* monoclinic Hf2 O7 Sc2 (C2/m): HSE06 mean atomic volume 14 Å3/atom
* LaNiCuSi (P-6m2): HSE06 calculated E_gap 0.0 eV
* CsClF2 (C2/m): PBEsol mean atomic volume 28 Å3/atom
* tetragonal Al5 As4 Sb1 (I-4), -0.8% [001] uniaxial strain: r2SCAN cell parameter a 9.153 Å, unit cell dimension c 5.731 Å, ρ 3.848 g/cc, mean nearest-neighbour distance 2.478 Å, minimum first-shell distance around As 2.460 Å, longest As bond length in the first coordination shell 2.472 Å
* tetragonal Cu2 Ge1 Mg1 Te4 (I-42m), at a pressure of 2 GPa: PBEsol (remark: without LO-TO splitting) highest optical phonon frequency at Γ 273 1/cm
* hexagonal rubidium dichloroiodate (P6_3/mmc): GAM (remark: without LO-TO splitting) highest optical phonon frequency at Γ 254 1/cm
* tetragonal Ni1 Ti2 (I4/mmm), ε_biax = +2.4% in the (001) plane: PET-OMAD-S (machine-learned potential) lowest ω_opt(Γ) (< 0 if imaginary) 175.5 1/cm
* trigonal Ge5 Si1 (P-3m1): PBEsol mean atomic volume 22 Å3/atom
* cubic Bi1 In1 O2 Y6 (Fm-3m): r2SCAN calculated E_gap 0.0 eV
* rhombohedral Al1 F6 Rh1 (R-3): SCAN+rVV10 (remark: doubtful) harmonic average of the effective mass of holes over crystal directions 5.798 mₑ
* Cu3Au-type MnPt3, ε_biax = -1.6% in the (110) plane: r2SCAN DOS near EF (about ±0.2 eV) 0.681 states/eV per atom, mean Fermi velocity ⟨vF⟩ 4.829 10⁵ m/s, spin polarization around the Fermi energy 20.69 %, largest atomic spin magnetic moment 4.101 Bohr magnetons, E(ε) − E(0) 9.479 meV per atom, direction-averaged in-plane stress σip (positive for tension) -6.369 GPa; vs experiment: unstrained MnPt3 (Cu3Au type, Pm-3m): ordered moment 3.6 μB (for Mn, 77 K, atomically ordered)
* CaNiSi3 (I4mm): SevenNet-0 (machine-learned potential) elastic tensor component C44 21.12 GPa, isotropic Poisson ratio (VRH) 0.385, polycrystalline P-wave velocity 5.755 km/s, polycrystalline transverse sound velocity 2.493 km/s, elastic-constant Debye temperature TD 330.7 K
* graphite (carbon) (P6_3/mmc), applied [11-20]–[0001] shear of +2.4%: BEEF-vdW (remark: doubtful: it relaxed to a cell whose proportions differ from the given one's by over 8%) lowest ω_opt(Γ) (< 0 if imaginary) 26.82 1/cm
* monoclinic Cd1 Hg2 S1 Te2 (Cm): r2SCAN mean atomic volume 32 Å3/atom
* hexagonal cobalt monoboride (P6_3/mmc), with the lattice vectors of IrB: MS-PBEl (remark: doubtful) magnetic moment 0.0 μ_B/atom
* monoclinic Ge3 Pb1 Si3 Sn1 (Pm), ε_biax = -0.8% in the (001) plane: GFN1-xTB (tight binding) lowest ω_opt(Γ) (< 0 if imaginary) -25.98 1/cm
* monoclinic Hf2 S6 Sn1 (C2/m): HSE06+D3(BJ) E_form -1.4 eV/atom
* tetragonal In1 Mn2 Sn1 (P4/mmm): AM05 (remark: not the ground state) DOS near EF (about ±0.2 eV) 0.716 states/eV per atom, mean Fermi velocity ⟨vF⟩ 3.333 10⁵ m/s, spin polarization around the Fermi energy -16.93 %, largest atomic spin magnetic moment 2.925 Bohr magnetons
* rhombohedral Br6 Sr1 Th1 (R-3), ε_biax = -2% in the (0001) plane: PBEsol static dielectric constant 8
* 10H-carborundum (P3m1), at a pressure of 12 GPa: r2SCAN (remark: without LO-TO splitting) highest optical phonon frequency at Γ 1016 1/cm; vs experiment: SiC (3C (zinc blende), F-43m) at ambient pressure: highest zone-centre phonon 797.5 cm⁻¹ (292 K, FTIR reflectance)
* Ti3N (Cmmm): optPBE-vdW lowest ω_opt(Γ) (< 0 if imaginary) 167.4 1/cm
* monoclinic Cu2 Ir1 (C2/m): r²SCAN+rVV10 mean atomic volume 12 Å3/atom
* orthorhombic Ge2 Ir1 Ni1 (Pmc2_1): PBEsol lowest ω_opt(Γ) (< 0 if imaginary) 91.23 1/cm
* triclinic Ga1 In1 S3 Te1 Zn1 (P1): DD-RSH-CAM calculated E_gap 2.7 eV